First-principles data

Within WC, Fe2Sb2O7 (C2/m, monoclinic) (remark: not the ground state) is found to have an electronic density of states near the Fermi level (within about 0.4 eV) of 0.483 states/eV per atom, a spin polarization ratio near the Fermi energy of -87.27 % and a largest atomic spin magnetic moment of 3.631 μ_B.
La3Tl2Ga (P-3m1, trigonal) was studied in DFT-HSE06, where its electronic density of states near the Fermi level (within about 0.4 eV) equals 0.531 states/eV per atom.
Within vdW-DF-cx, In4NSb3 (Pmm2, orthorhombic) is found to have an electronic density of states near the Fermi level (within about 0.4 eV) of 0.195 states/eV per atom.
GdLaON (P2/m) was studied in DFT-r2SCAN, where its electronic density of states near the Fermi level (within about 0.4 eV) equals 0.276 states/eV per atom, its spin polarization ratio near the Fermi energy equals -5.59 %, its Voigt–Reuss–Hill shear modulus equals 84.48 GPa, its Young's modulus (Voigt–Reuss–Hill average) equals 212.1 GPa, its highest Γ-point phonon frequency of the simulation cell equals 450.9 1/cm and its largest atomic spin magnetic moment equals 6.960 μ_B.
VSSe (P3m1, trigonal) (in the HfSSe lattice) was studied in MS-B86bl, where its electronic density of states near the Fermi level (within about 0.4 eV) equals 0.494 states/eV per atom, its spin polarization ratio near the Fermi energy equals 53.36 % and its largest atomic spin magnetic moment equals 1.436 μ_B.
Y5C (C2/m, monoclinic) was studied in DFT-PBEsol, where its electronic density of states near the Fermi level (within about 0.4 eV) equals 1.168 states/eV per atom.
Within DFT-HSE06, MgZr3 (Fmmm) is found to have an electronic density of states near the Fermi level (within about 0.4 eV) of 0.761 states/eV per atom.
ordered Sn0.5Ge0.5 (Pmna, orthorhombic) was studied in MS-B86bl, where its electronic density of states near the Fermi level (within about 0.4 eV) equals 0.110 states/eV per atom.
Ta2Ni4AlGe5 (I4/mmm) was studied in DFT-HSE06, where its electronic density of states near the Fermi level (within about 0.4 eV) equals 0.360 states/eV per atom.
MnGaSn (I4mm, tetragonal) was studied in DFT-HSE06, where its electronic density of states near the Fermi level (within about 0.4 eV) equals 0.389 states/eV per atom and its largest atomic spin magnetic moment equals 4.438 μ_B.
Within DFT-HSE06, Zr4PtCu (P4/mmm, tetragonal) is found to have an electronic density of states near the Fermi level (within about 0.4 eV) of 0.496 states/eV per atom.
Within TM, V8SiGe3 (P422) is found to have an electronic density of states near the Fermi level (within about 0.4 eV) of 0.958 states/eV per atom.
TaSeS (P2/m) was studied in r2SCAN+rVV10, where its electronic density of states near the Fermi level (within about 0.4 eV) equals 0.445 states/eV per atom.
Within rVV10, Cu3Nb2O8 (P-1, triclinic) (remark: not the ground state) is found to have an electronic density of states near the Fermi level (within about 0.4 eV) of 0.349 states/eV per atom, a spin polarization ratio near the Fermi energy of -16.41 % and a largest atomic spin magnetic moment of 0.523 μ_B. As measured, Cu3Nb2O8 (P-1) has an ordered moment of 0.89 μB (triclinic, polar helicoidal magnetic phase, powder, for Cu, 1.6 K).
TiPtGe (P-6m2, hexagonal) was studied in SCAN+rVV10, where its electronic density of states near the Fermi level (within about 0.4 eV) equals 0.474 states/eV per atom.
Within PBEsol+U, MgCd2Nd (Fm-3m) (remark: doubtful: the run may have ended in a false, metastable or unconverged electronic or spin state) is found to have an electronic density of states near the Fermi level (within about 0.4 eV) of 1.411 states/eV per atom, a spin polarization ratio near the Fermi energy of 55.34 % and a largest atomic spin magnetic moment of 3.601 μ_B.
In2Al5N4As3 (Cm, monoclinic) (in the In2Ga5N4As3 lattice) was studied in DFT-PBEsol, where its electronic density of states near the Fermi level (within about 0.4 eV) equals 0.109 states/eV per atom.
NiRu3Cu8 (P-3m1, trigonal) (in the Co3NiCu8 lattice) was studied in PBEsol+SOC, where its electronic density of states near the Fermi level (within about 0.4 eV) equals 0.671 states/eV per atom.
SrMgAl4 (Cmmm) was studied in DFT-PBEsol, where its electronic density of states near the Fermi level (within about 0.4 eV) equals 0.472 states/eV per atom.
Within HSEsol, L12 Fe3Ga is found to have an electronic density of states near the Fermi level (within about 0.4 eV) of 0.484 states/eV per atom, a spin polarization ratio near the Fermi energy of -47.29 % and a largest atomic spin magnetic moment of 2.883 μ_B. When Fe3Ga (Fm-3m) is measured, the ordered moment is 1.5 μB (for Fe, 298 K, site A).
La2Y2GePTe2 (P2/m, monoclinic) was studied in DFT-HSE06, where its electronic density of states near the Fermi level (within about 0.4 eV) equals 0.261 states/eV per atom, its Voigt–Reuss–Hill shear modulus equals 40.54 GPa, its Young's modulus (Voigt–Reuss–Hill average) equals 100.8 GPa, its highest Γ-point phonon frequency of the simulation cell equals 266.8 1/cm, its energy relative to the composition-weighted average of La4GePTe2 and Y4GePTe2 in their P2/m forms equals 27.48 meV per atom and its polycrystalline Poisson's ratio ν (Hill average) equals 0.243.
Cu3Au-type TiZn3 was studied in DFT (LDA), where its electronic density of states near the Fermi level (within about 0.4 eV) equals 0.699 states/eV per atom.
Within r2SCAN+rVV10, Ti3TaSe6Te2 (P2/m, monoclinic) (in the Hf3TaSe6Te2 lattice) is found to have an electronic density of states near the Fermi level (within about 0.4 eV) of 0.532 states/eV per atom.
Sr3LaFe4C4 (I4mm, tetragonal) was studied in PBEsol+SOC, where its electronic density of states near the Fermi level (within about 0.4 eV) equals 0.784 states/eV per atom.
ordered In0.5Ga0.5Sb0.25As0.75 (P4mm, tetragonal) was studied in r2SCAN+SOC, where its electronic density of states near the Fermi level (within about 0.4 eV) equals 0.343 states/eV per atom.
BaZn2 (P6/mmm) was studied in DFT-r2SCAN, where its electronic density of states near the Fermi level (within about 0.4 eV) equals 0.792 states/eV per atom, its ħω_p (directional average) equals 4.732 eV, its basal-plane Drude plasma energy ħω_p equals 4.846 eV, its free-carrier plasma energy in the c direction equals 4.496 eV, its direction-averaged ρλ equals 14.68 10⁻¹⁶ Ω m² and its ρ0λ within the basal plane equals 15.38 10⁻¹⁶ Ω m².
La4Pt2Zn3Ag3 (Fmm2) was studied in SCAN+rVV10, where its electronic density of states near the Fermi level (within about 0.4 eV) equals 0.638 states/eV per atom.
Ti2Nb3Fe (R-3m) was studied in DFT-PBEsol, where its electronic density of states near the Fermi level (within about 0.4 eV) equals 0.921 states/eV per atom, its Voigt–Reuss–Hill shear modulus equals 55.72 GPa, its Young's modulus (Voigt–Reuss–Hill average) equals 150.5 GPa, its single-crystal elastic constant C11 equals 233.6 GPa, its single-crystal elastic constant C12 equals 117.4 GPa and its single-crystal elastic constant C13 equals 143.1 GPa.
Mg2CdSc6In3 (C2/m) (+2.4% biaxial strain in the (100) plane, other dimensions held) was studied in AM05, where its electronic density of states near the Fermi level (within about 0.4 eV) equals 0.956 states/eV per atom.
KSe4S4 (I-4, tetragonal) was studied in DFT-r2SCAN, where its electronic density of states near the Fermi level (within about 0.4 eV) equals 0.414 states/eV per atom and its highest Γ-point phonon frequency of the simulation cell equals 500.9 1/cm.
GaAl6N3As4 (R3m, rhombohedral) was studied in DFT-PBEsol, where its electronic density of states near the Fermi level (within about 0.4 eV) equals 0.106 states/eV per atom.
Pt5Si (P-1, triclinic) was studied in DFT-HSE06, where its electronic density of states near the Fermi level (within about 0.4 eV) equals 0.540 states/eV per atom.